First-principles data

| formula | symmetry | case | expt. | method | result |
|---|---|---|---|---|---|
| CdPbO2 | P4mm | - | - | vdW-DF-C09 | cell volume per atom 17 Å^3/atom |
| WSSe | - | sheet, +3% uniaxial strain in its plane, at right angles to a shortest lattice vector | - | revPBE | calculated band gap 1.4 eV |
| Cu7In3 | C2 | +2% strain along the [010] axis, no transverse cell relaxation | - | PW91 | N(E) within ~0.2 eV of E_F 0.272 states/eV per atom |
| rhombohedral Bi | R-3m | - | volume = 35.07 Å³/atom (78 K, diffraction) | GGA-PBEsol | cell volume per atom 34 Å^3/atom |